When neutral antisite Ge on the Si sublattice (Ge_Si) in ordered Mg2Si0.5Ge0.5 [P4/mmm, no. 123] (24-atom host supercell, chemical potentials taken from the elemental phases) is calculated with LAK (remark: doubtful: it includes the strain energy of another functional's geometry), the formation energy is -0.24 eV.
We ran CHGNet 0.3.0+D3(BJ) (machine-learned potential) on 4H-tin diselenide and found that its volume is 24.6 Å³/atom. As measured, SnSe2 (P-3m1) has a volume of 25.64 Å³/atom (diffraction).
We ran DFT (PBE) on calcite-type scandium borate and found that its volume is 10.3 Å³/atom. When it is measured, the volume is 9.93 Å³/atom (diffraction).
We ran DFT (r2SCAN) on a Bi-on-Sn substitution (Bi_Sn) (site 1 of 2) in SnK2GeSb2 [P3m1, no. 156] (1 of 8 replaced) (remark: doubtful: the moment doesn't fit the electron count, so bands are partly filled on this k-mesh) and found that its calculated gap between filled and empty levels is 0.000 eV.
When a neutral Sc vacancy (site 2 of 2) in Y3Sc2AlN6 [P3m1] (36-atom cell) is calculated with DFT (PBE) (remark: doubtful: the moment doesn't fit the electron count, so bands are partly filled on this k-mesh), the net spin moment of the cell is 1.863 μB and the largest spin moment on one atom is 0.203 μB.
When an ultrathin sheet of WSeTe [R3m, no. 160] (1-layer-thick film) is calculated with PBE+D3(BJ), the formation energy is -0.16 eV/atom.
We ran PBE+rVV10L on Ni3Pd [P4/mmm, no. 123] and found that its density of states within about 0.4 eV of the Fermi level is 1.554 states/eV per atom and its largest spin moment on one atom is 0.726 μB.
We ran DFT (PBE) on Ge5Si7 [P1, no. 1] and found that its lattice constant a is 3.952 Å, its lattice constant b is 6.848 Å and its lattice constant c is 10.44 Å.